Crystal, Symmetry, System, Method, Remark, Result, lab value
carbon (C), Fd-3m, +4.5% shear strain between [110] and [001], PET-OMAD-S (machine-learned potential), -, mean lattice thermal conductivity at 300 K 1981 W/(m K); mean lattice thermal conductivity at 300 K with a single isotope of each element 2640 W/(m K), "unstrained C (diamond, Fd-3m): thermal conductivity 2000 W/(m K) (293 K)"
LaAg2Al2, I4/mmm, -, PET-OMAD-S (machine-learned potential), doubtful: it relaxed to a cell whose proportions differ from the given one's by over 8%; without LO-TO splitting, top optical phonon 343 cm⁻¹, -
Ni3B, R-3c, -, GGA-PBEsol, -, lowest optical phonon at the zone centre (negative if imaginary) 82.46 cm⁻¹, -
L10 MnPd, P4/mmm, +1% uniaxial strain along [001], r2SCAN+SOC, -, calculated band gap 0.00 eV, -
Sr3Ti2ZrO9, P-3m1, +2.4% biaxial strain in the (0001) plane, GGA-PBEsol, -, calculated smallest direct gap 2.244 eV, -
Cu2InAlS4, I-42m, -, evGW@r2SCAN, -, calculated smallest direct gap 1.573 eV, -
lithium scandate (LiScO2), I-42d, -, GGA-PBEsol, -, volume 12.2 Å³ per atom, -
BaPt3, R-3m, -1.5% uniaxial strain along [11-20], r²SCAN, -, "density of states within about 0.2 eV of the Fermi level 0.524 states/eV per atom; mean Fermi velocity 6.003 10⁵ m/s; energy relative to the unstrained cell 3.856 meV/atom; uniaxial stress, positive in tension -3.403 GPa", -
1T-PdS2, P-3m1, -, r2SCAN+D3(BJ), -, volume 17.4 Å³ per atom, PdS2 (Pbca): volume 18.99 Å³/atom (diffraction)
ordered Sn0.5Ge0.5Se2, C2, -, r²SCAN, -, volume 30.4 Å³ per atom, -
GaAl2P3, P3m1, at 1.5 GPa, HSE, -, calculated band gap 2.23 eV, -
Na2PdC2, P-3m1, -3.6% uniaxial strain along [0001], DFT-LDA, -, volume 16.7 Å³ per atom, -
ordered Ba0.5Sr0.5F2, P4/nmm, 2 + 2 superlattice, GGA-PBEsol, -, birefringence (extraordinary less ordinary index) 0.002, -
HfVSn, I4/mmm, -, r²SCAN, -, density 10.06 g/cm³; mean distance to the nearest neighbour 2.788 Å; lattice constant a 3.923 Å; lattice constant c 14.93 Å; mean distance from the V site to its 12 nearest neighbours 2.928 Å, -
ordered Cs0.4Li0.6I, C2/m, at 8 GPa, GGA-PBEsol, without LO-TO splitting, top optical phonon 436 cm⁻¹, -
copper(II) phosphide (Cu3P2), P-4m2, -, BEEF-vdW, -, density of states within about 0.2 eV of the Fermi level 0.417 states/eV per atom, -
WAlB4, P6/mmm, -, MACE-MPA-0 (machine-learned potential), -, shear modulus (Hill average) 103.8 GPa; Young's modulus (Hill average) 281.7 GPa; elastic constant C11 611.4 GPa; elastic constant C12 238.2 GPa; elastic constant C13 187.4 GPa; elastic constant C33 510.1 GPa, -
Cu3Ti, Fm-3m, -, GGA-PBEsol, without LO-TO splitting, top optical phonon 274 cm⁻¹, -
K2BaCd2O4, C2/m, -, r²SCAN, -, energy of formation -1.62 eV per atom, -
Ti2HfSn, Cmcm, on the lattice of Ti2TaSn, r²SCAN, -, resistivity at 300 K 41.2 μΩ cm, -
CeIrGa3, Fmm2, -, HISS, -, calculated band gap 0.00 eV, -
TiNi2Pb, Fm-3m, -, DFT-LDA, -, volume 13.8 Å³ per atom, -
Ru6ZnGaSn4, P6/mmm, -, MACE-MPA-0 (machine-learned potential), without LO-TO splitting, top optical phonon 252 cm⁻¹, -
PbBi2S4, R-3m, -, r2SCAN+rVV10+SOC, -, calculated smallest direct gap 0.409 eV, -